Computed values

Task: estimate the r2SCAN result for GdPt4Pb in F-43m, No. 216.
Answer: formation enthalpy -0.74 eV per atom

Task: estimate the r2SCAN result for HgSeS2 in C2/c, No. 15.
Answer: magnetization M 0.00 μB/atom

Q: What does r²SCAN+rVV10 give for Cs2CuFeO4 in I-4, No. 82?
A: The formation enthalpy is -1.43 eV per atom.

Task: estimate the Slack's formula on r²SCAN+rVV10's elastic constants result for RbLuMg3Se5 in P63mc.
Answer: lattice thermal conductivity estimated with the Slack equation at 300 K 1.0 W/m-K

Task: estimate the r2SCAN result for RbMnSb2 in I4/mmm, No. 139.
Answer: ρ 4.82 g cm⁻³, E_hull (compound itself excluded from the hull) 49 meV/atom, cohesion energy 2.63 eV per atom and DOS at the Fermi level 0.39 per eV per atom

Task: estimate the r²SCAN+U result for CoMnF6 in P4/mmm.
Answer: cell volume per atom 13.9 Å³/atom

Task: estimate the r²SCAN+U fit to orders result for layered Li2MnO3 (transition: Néel).
Answer: Weiss constant from a fit to ordered spin states 34 K, magnon bandwidth from energy mapping 10 meV and magnon velocity from energy mapping 0.6 km s⁻¹
Experimentally, it has a Curie-Weiss temperature of -44 K (from the magnetic susceptibility, on a polycrystal).

Q: What does r2SCAN give for VMn3 in Fm-3m, No. 225?
A: The formation enthalpy is -0.09 eV per atom.

Task: estimate the r2SCAN result for RaOs2O6 in Amm2, No. 38.
Answer: ρ 9.24 g cm⁻³, E_hull (compound itself excluded from the hull) 29 meV/atom and cohesion energy 5.46 eV per atom

Task: estimate the r2SCAN result for LaH3 in P6_3cm, No. 185.
Answer: magnetization M 0.00 μB/atom

Q: What does r²SCAN+rVV10 give for Mg2ThSe4 in Cccm, No. 66?
A: The cell volume per atom is 25.0 Å³/atom.

Q: What does r2SCAN give for V6WOs in P4/mmm, No. 123?
A: The cell volume per atom is 13.5 Å³/atom.

Task: estimate the PBE+U result for Ra2FeTaO6 in P4/mmm.
Answer: formation enthalpy -2.80 eV per atom

Task: estimate the HSE06 result for NaLuF4 in P3, No. 143.
Answer: formation enthalpy -3.79 eV per atom

Q: What does r2SCAN give for CaReF6 in R-3, No. 148?
A: The magnetization M is 0.00 μB/atom.

Q: What does r2SCAN give for CsTcO4 in Pnma, No. 62?
A: The magnetization M is 0.00 μB/atom.

Task: estimate the r2SCAN result for KTaSe3 in P2_1/c, No. 14.
Answer: formation enthalpy -1.11 eV per atom

Task: estimate the r2SCAN result for CrB-type ZrAl in Cmcm, No. 63.
Answer: formation enthalpy -0.52 eV per atom
Experimentally, ZrAl (Cmcm) has a formation enthalpy of -106 kJ/mol (Knudsen effusion).

Q: What does PBE give for cubic Na3Sb?
A: The ρ is 2.96 g cm⁻³, the E_hull (compound itself excluded from the hull) is 24 meV/atom and the cohesion energy is 1.91 eV per atom.
Experimentally, Na3Sb (Na3As type, P63/mmc) has a density of 2.67 g/cm³.

Task: estimate the HSE06 result for GaSiSe in R-3m, No. 166.
Answer: computed band gap Eg 1.57 eV

Q: What does r2SCAN give for LiVO2F2 in P2_1/m, No. 11?
A: The cell volume per atom is 10.9 Å³/atom.

Q: What does r²SCAN+U give for Ag6V2F9 in C2/c, No. 15?
A: The cell volume per atom is 14.0 Å³/atom.

Task: estimate the PBE result for AcPtAl in P4/nmm (compare: elements).
Answer: PBE-optimized volume 24.38 Å³/atom and formation energy ΔEf at the Perdew–Burke–Ernzerhof level -0.947 eV per atom

Task: estimate the r²SCAN+U result for FeAl2CrO6 in Pc, No. 7.
Answer: shear elastic modulus 131.2 GPa and Young modulus 332 GPa